compound	space group	method	remark	formation energy [eV per atom]	measured
Pb2MnSn2O8	P21/m	PBE+U	-	-1.62	-
BaMgHfZrO₆	I-4, tetragonal	MACE-MPA-0 (machine-learned potential)	-	-3.20	-
Pb3ZrTi2O9	P-3m1	DFT-PBE	-	-2.36	-
TlGaSSe	P-6m2, hexagonal	PBE+D3(BJ)	-	-0.35	-
InBNAs	R3m, rhombohedral	DFT (LDA)	-	-0.23	-
CuMnP	P-62m, hexagonal	DFT-PBE	doubtful: it includes the strain energy of another functional's geometry	-0.11	-
MgCuO₂	R-3m, rhombohedral	DFT-r2SCAN	doubtful: it includes the strain energy of another functional's geometry	-1.70	-
LuScSi₂O₇	C2/c, monoclinic	DFT-PBEsol	-	-3.28	-
gamma-silicon nitride	Fd-3m, cubic	revPBE	-	-0.91	formation enthalpy -776 kJ/mol (powder, oxide melt drop solution calorimetry)
In₃PAs₂	P3m1, trigonal	DFT-PBEsol	-	-0.19	-
Ta₄AlGeC₂	P-6m2, hexagonal	PET-OMat-S (machine-learned potential)	-	-0.54	-
rock-salt TiC	Fm-3m	DFT-r2SCAN	-	-1.04	formation enthalpy -184.1 kJ/mol (298.15 K, oxygen bomb calorimetry)
CaPbSn₂O₆	Amm2, orthorhombic	WC	doubtful: it includes the strain energy of another functional's geometry	-1.80	-
Ge5Sn	I-4m2	DFT-r2SCAN	-	0.04	-
Ge3Si	R3m	SevenNet-l3i5 (machine-learned potential)	-	0.01	-
ZrRuNiSi₂	I-4m2, tetragonal	DFT-PBE	-	-0.79	-